Computed values

## monoclinic GaTe, $\mathrm{Cu_{i}}$
r2SCAN+rVV10, against HSE06's band edges results
donor transition level below the conduction band minimum: 0.66 eV
acceptor ionisation energy (E$_{A}$ − E$_{V}$): 1.31 eV
deepest defect level measured from the nearest band edge: 0.66 eV

## RbZn$_{4}$As$_{3}$ (P4/mmm)
r2SCAN results
V/N: 22 Å^3/atom
measured: volume = 22.52 Å³/atom (200 K, diffraction)

## Zr$_{9}$O$_{2}$N$_{4}$ (P$\bar{3}$c1), (01$\bar{1}$4) slab
r2SCAN results
work function Φ: 3.0 eV

## Y$_{3}$GaO$_{6}$ (Cmc2$_{1}$)
r2SCAN+U ΔSCF, scaled to measurement results
estimated lowest 4f→5d absorption energy of Ce³⁺: 3.03 eV

## La$_{2}$Mg$_{2}$GeO$_{7}$ (P$\bar{4}$2$_{1}$m)
an estimate of Ce³⁺'s light (r2SCAN+U ΔSCF and a learned potential's force constants) results
estimated ΔE$_{Stokes}$(Ce³⁺): 0.41 eV
estimated spectral width of each of the two luminescence bands of trivalent cerium at 300 K: 261 meV

## LaMn$_{3}$Cr$_{4}$O$_{12}$ (Im$\bar{3}$)
r2SCAN+U, Reuss's bound at 300 K results
bulk modulus at 300 K (Reuss average, r2SCAN+U): 210.3 GPa

## NaYSe$_{2}$ (R$\bar{3}$m)
r2SCAN+rVV10 results
bulk modulus: 44 GPa

## AgPtAsS$_{2}$ (Cmc2$_{1}$)
r2SCAN+rVV10 results
rigidity modulus: 23 GPa
tensile modulus: 63 GPa

## BiBr2F (Immm)
r2SCAN+D4 results
ΔE$_{f}$: -1.4 eV atom⁻¹

## La$_{18}$Mn$_{8}$AlSb$_{36}$ (C2)
r2SCAN results
ΔE$_{f}$: -0.9 eV atom⁻¹

## BiInO$_{4}$ (P2/c)
r2SCAN results
ρ: 8.22 g cm⁻³
energy relative to the most stable decomposition products: 28 meV atom⁻¹
atomization energy per atom: 3.97 eV atom⁻¹

## Co$_{4}$Al$_{3}$Si (P4/mmm)
r2SCAN results
rigidity modulus: 123 GPa
tensile modulus: 308 GPa

## Ag$_{8}$Hg$_{16}$In$_{7}$IrSe$_{32}$ (P1)
r2SCAN+rVV10 results
largest atom-resolved magnetic moment: 0.73 μB
magnetisation μ$_{0M}$: 0.00 T
abs(P(E$_{F}$)): 0.00 %
energetic preference for ferromagnetism over the lowest-lying alternative ordering: -9 meV per magnetic atom

## Cs$_{3}$Sr$_{2}$H$_{7}$ (I4/mmm)
r2SCAN results
magnetization M: 0.0 μ_B/atom

## Nb$_{6}$OsPd (I4/mmm), (1 1 0) slab
r2SCAN results
surface energy γ: 2.4 J m-2

## Hg3ZnTe4 (I-42m)
r2SCAN+rVV10 results
degree of elongation of the equilibrium particle shape: 1
Wulff shape flatness: 1.194
surface area fraction of the dominant form on the equilibrium crystal shape: 50 %
weighted surface energy of the Wulff shape: 0.30 J m-2
formation energy of a 5-nanometer particle: -0.171 eV atom⁻¹
sphericity of the Wulff shape: 0.91

## W$_{5}$SiB$_{18}$ (P3m1)
r2SCAN results
bulk modulus: 275 GPa

## MnNiAl2 (P4/mmm)
r2SCAN results
mean formation energy of a set of vacancies: 1.03 eV

## Y$_{4}$As$_{3}$S (I4/mmm), (0 0 1) slab
r2SCAN results
surface energy γ: 0.8 J m-2

## β-Mg$_{2}$Si
the Wannier-Mott model (on r2SCAN's masses and permittivity) results
remark: by the Wannier-Mott model
computed exciton binding energy E$_{b}$ accounted for in the optical band gap: 0.01 eV

## Sc$_{8}$Ti$_{9}$TaB$_{36}$ (R$\bar{3}$m), (10$\bar{1}$1) slab
r2SCAN results
surface energy γ: 3.5 J m-2

## NaGeN (P6$_{3}$mc)
r2SCAN results
ΔE$_{f}$: -0.2 eV atom⁻¹

## Au$_{2}$SnF$_{8}$ (P$\bar{1}$)
the study of doping limits (r2SCAN+rVV10, against HSE06's band edges) results
E$_{C}$ − E$_{F}$ at the n-type doping limit: 0.14 eV

## LaFeTeO$_{6}$ (P$\bar{3}$1c)
HSE06 (on a learned potential's structures, which DFT didn't relax again where its forces were small, with any size correction from that potential's own relaxations, and in HSE06's lattice) results
HSE06 migration barrier of interstitial Cu along the lowest-energy path: 0.013 eV

## TiTaCu (P4/nmm), (1 1 0) slab
r2SCAN results
work function Φ: 4.6 eV

## Y2Hf2N3 (R-3m)
r2SCAN results
ΔE$_{f}$: -1.6 eV atom⁻¹

## ordered Hg$_{0.8}$Cd$_{0.2}$S (P3m1), (11$\bar{2}$0) slab
r2SCAN+rVV10 results
ionization potential: 5.6 eV

## ErRuAsO (P4/nmm)
r2SCAN results
V/N: 16 Å^3/atom

## CsSrCl$_{3}$ (Pnma), start: r²SCAN
G₀W₀@r2SCAN results
minimum direct G0W0 band gap (r2SCAN starting point): 8.63 eV
E$_{g}$,dir − E$_{g}$ (G0W0 on r2SCAN): 0.05 eV

## Ta$_{2}$V$_{2}$C$_{3}$ (C2/m), $\mathrm{F_{i}}$
r2SCAN results
binding energy of a single interstitial F atom: 2.23 eV
relaxation volume of one F interstitial: 7.5 Å3
net spin moment change of the simulation cell after inserting one fluorine atom: 0.00 μB

## ordered In$_{1.5}$Al$_{0.5}$O$_{3}$ (R$\bar{3}$), gap: HSE06, wavelength: 589, thickness: 500
r2SCAN+rVV10 with independent particles and HSE06's gap results
polarization anisotropy of the absorption onset: 0.11 eV
optical absorption coefficient α at 589 nm: 0.00 per μm
theoretical maximum solar cell efficiency for a film 500 nm thick: 0.2 %
IPA optical dielectric constant: 3.71
Abbe number (ν$_{d}$): 30.9

## Li$_{4}$OBr$_{2}$ (I4/mmm)
r2SCAN results
ΔE$_{f}$: -1.8 eV atom⁻¹